Computed values

Formula, Space group, Case, Theory, Remark, Result, experiment
orthorhombic Mn1 Pd2 Pt2 Ru3, #47, in the unit cell of MnFe3Pt2Pd2, LDA, -, N(E) within ~0.2 eV of EF 1.148 states/eV per atom; spin polarization near the Fermi level 10.13 %; largest single-site spin moment (m_max) 1.331 μ_B, -
Li1 Sb1 Se2, -, "two-dimensional crystal, ε_biax = +2% in plane", MACE-MPA-0+D3(BJ) (machine-learned potential), -, lowest Γ-point phonon frequency excluding acoustic modes (imaginary reported as negative) -30.43 cm-1, -
CuZnH4, Cmmm, -, RPBE, -, N(E) within ~0.2 eV of EF 0.189 states/eV per atom, -
Ga1 In1 Te2, -, two-dimensional crystal, PBE, doubtful, valence band maximum below the vacuum level 5.4 eV, -
BiTi2SbO6, Cm, -, vdW-DF, -, formation energy -2.2 eV atom⁻¹, -
Sb2SeTe2, -, "sheet, +1.2% biaxial strain in its plane", LDA, -, harmonic average of the effective mass of holes over crystal directions 0.481 m_0, -
cubic O6 Pb1 Sn1 Sr2, #225, -, r²SCAN, -, volumetric mass density 6.938 g/cc; nearest-neighbor distance averaged over all atoms 2.220 angstrom; lattice parameter along the a axis 8.300 angstrom; mean distance between the lead site and the 6 closest atoms 2.119 angstrom, -
La4InSnPb4, P4/m, -, PBE, -, computed band gap Eg 0.0 eV, -
tetragonal Al1 Lu2 O6 Y1, #87, -, PBE, -, computed lowest direct bandgap 3.057 eV, -
cubic Ga1 Li1 Lu4 S8, #216, -, PET-OMat-S (machine-learned potential), -, average volume per atom 23 A^3/atom, -
tetragonal Nb1 O4 Zr1, #115, ε_biax = -1.5% in the (110) plane, MACE-MPA-0 (machine-learned potential), -, total energy per atom referenced to zero strain 6.137 meV/atom; average in-plane stress (tensile positive) -5.960 GPa, -
SrNiAs, P213, -, PBE, -, lattice parameter along the a axis 6.402 angstrom, -
tetragonal LuNbO4 (lutetium niobate), #141, -, r²SCAN, doubtful: it includes the strain energy of another functional's geometry, formation energy -3.2 eV atom⁻¹, -
half-Heusler LuAuSn, -, -, r²SCAN, -, average volume per atom 24 A^3/atom, volume = 23.58 Å³/atom (diffraction)
orthorhombic O7 Sc1 Ta1 Y2, #65, -, MACE-MPA-0 (machine-learned potential), -, isotropic shear modulus μ (Hill approximation) 77.34 GPa; VRH Young's modulus 198.4 GPa, -
trigonal Ge2 Te5 V2, #156, -, PET-OMat-S (machine-learned potential), doubtful: it includes the strain energy of another functional's geometry, energy relative to the P-3m1 ordering with 29% unlike pairs -16.41 meV/atom, -
tetragonal Co1 Mo1 Ru1 Ti3, #99, ε_biax = -1% in the (001) plane, PBE, -, computed band gap Eg 0.0 eV, -
hexagonal Mo1 S8 W3, #187, in the unit cell of W3MoSe8, LDA, -, computed band gap Eg 0.4 eV, "Mo0.25W0.75S2 (alloy, P63/mmc): optical gap = 1.9 eV (1 layer, reflectance contrast at room temperature)"
hexagonal cadmium selenide, -, ε_biax = -0.8% in the (0001) plane, PW91, -, computed lowest direct bandgap 0.657 eV, unstrained CdSe (P63mc): band gap = 1.7 eV (bulk)
K5AgTe3, P-62m, -, PBEsol, without LO-TO splitting, top zone-centre optical mode 146 cm-1, -
Ca2MgPbGe2, P-4m2, -2.4% biaxial strain in the (110) plane, PBE, -, out-of-plane strain ε⊥ for the (110) orientation 1.339 %, -
orthorhombic Mo1 N3 Zr2, #71, external pressure of 12 GPa, PBE+SOC, -, N(E) within ~0.2 eV of EF 0.397 states/eV per atom, -
cubic Al1 Bi3 N4, #215, -, PET-MAD-S 1.6 (machine-learned potential), -, lowest Γ-point phonon frequency excluding acoustic modes (imaginary reported as negative) -169.6 cm-1, -
TaVSe5, Pm, on the lattice of TaNbSe5, PBE, -, nearest-neighbor distance averaged over all atoms 2.494 angstrom; mean distance between the vanadium site and the 6 closest atoms 2.569 angstrom, -
orthorhombic C1 Nb1 P1 W1, #51, -, SCAN, doubtful: it includes the strain energy of another functional's geometry, formation energy -0.1 eV atom⁻¹, -
trigonal In9 Lu2 Sc1, #164, -, PET-MAD-S 1.6 (machine-learned potential), -, formation energy -0.4 eV atom⁻¹, -
trigonal Mo2 Se1 Te3, #156, -, rev-vdW-DF2, -, volumetric mass density 7.524 g/cc; nearest-neighbor distance averaged over all atoms 2.672 angstrom; lattice parameter along the a axis 3.476 angstrom; c 13.79 angstrom; mean distance between the molybdenum site and the 6 closest atoms 2.685 angstrom, -
monoclinic Nb1 O5 Ta1, #12, -, PBE, -, lattice parameter along the a axis 13.71 angstrom; lattice parameter b 7.771 angstrom; c 3.861 angstrom; volumetric mass density 5.954 g/cc; nearest-neighbor distance averaged over all atoms 1.942 angstrom; lattice parameter β (conventional cell) 106.2 °, -
monoclinic S1 Se1 Sn4 Te2, #6, -, MACE-MPA-0 (machine-learned potential), doubtful: it relaxed to a cell whose proportions differ from the given one's by over 8%, average volume per atom 31 A^3/atom, -
rhombohedral In1 N5 Sc3 Y1, #160, -, revTPSS, doubtful: it includes the strain energy of another functional's geometry, formation energy -1.5 eV atom⁻¹, -
Ag2NiSn, Pmm2, +4.5% biaxial strain in the (001) plane, PBEsol, -, average volume per atom 17 A^3/atom, -
trigonal Nb2 S3 Se1, #156, -, GFN1-xTB (tight binding), without LO-TO splitting, top zone-centre optical mode 340 cm-1, -